Computed values

1. Ga2PtZr (Pnma): GGA-PBEsol average volume per atom 16.4 Å^3/atom
2. GeSi5 (R32): SevenNet-l3i5 (machine-learned potential) average volume per atom 21.0 Å^3/atom
3. Cu3NiCoPt (Cm): EAM (force field) average volume per atom 11.6 Å^3/atom
4. SnGeSi4 (I-4m2): HSE average volume per atom 22.7 Å^3/atom
5. Ba2AgAuPb12 (I4/mmm): PET-OMAD-S (machine-learned potential) average volume per atom 32.5 Å^3/atom
6. Cu2Ag2Ba2SeS3 (Cm): BEEF-vdW average volume per atom 23.6 Å^3/atom
7. GaPd2Pt2Fe4Si2Ge (I4mm): SevenNet-0 (machine-learned potential) average volume per atom 13.2 Å^3/atom
8. RaLi2GeTeSe3 (Cm): HSE average volume per atom 28.4 Å^3/atom
9. Al2SbAs (Cmmm): GGA-PBEsol average volume per atom 27.2 Å^3/atom
10. BaSr2Zn (P4/mmm): MACE-MPA-0 (machine-learned potential) average volume per atom 43.2 Å^3/atom
11. Ti2HfN (Cmmm): r²SCAN+SOC average volume per atom 14.8 Å^3/atom
12. Sr4PBr5 (C2/m): GGA-PBEsol average volume per atom 34.7 Å^3/atom
13. CaMg2CdTe2Se2 (I4/mmm): rMS-RPBEl average volume per atom 26.3 Å^3/atom
14. YbAl2Ge2 (P-3m1): GGA-PBEsol average volume per atom 20.3 Å^3/atom [lab value: volume 21.38 Å³/atom (293 K, diffraction)]
15. Fe2BiLaO6 (R32): GGA-PBEsol (remark: doubtful) average volume per atom 11.2 Å^3/atom
16. Cd4HgSeTe4 (Cm): Stillinger-Weber (force field) average volume per atom 32.6 Å^3/atom
17. NiPtFeMo (I-4m2): r²SCAN (remark: doubtful) average volume per atom 13.2 Å^3/atom
18. Sc2Fe2CSn2 (C2/m): r²SCAN+rVV10 average volume per atom 17.0 Å^3/atom
19. Sn2Zn4Sc3 (P-62m): r²SCAN average volume per atom 19.0 Å^3/atom
20. NbTi4N5 (Fmmm): PET-OMAD-S (machine-learned potential) average volume per atom 9.6 Å^3/atom
21. SnCu2Zr (P63/mmc): r²SCAN average volume per atom 16.8 Å^3/atom
22. NiMg6O8 (Fm-3m): SCAN average volume per atom 9.5 Å^3/atom
23. Mo3W2S2Se8 (Cm): r²SCAN+D3(BJ) average volume per atom 20.0 Å^3/atom
24. GaAl5Pd2Ni8 (I4/mmm): r²SCAN average volume per atom 12.0 Å^3/atom